At the HSE06@PBE level, SrCsClI<sub>2</sub> [P4/mmm] shows a theoretical band gap of 4.76 eV.
In experiments on Ga3AlN4 (alloy, P63mc), the band gap is 3.95 eV (film, 106 nm, 300 K, spectroscopic ellipsometry). According to rVV10, Ga3AlN4 [R-3m] has a theoretical band gap of 0.98 eV.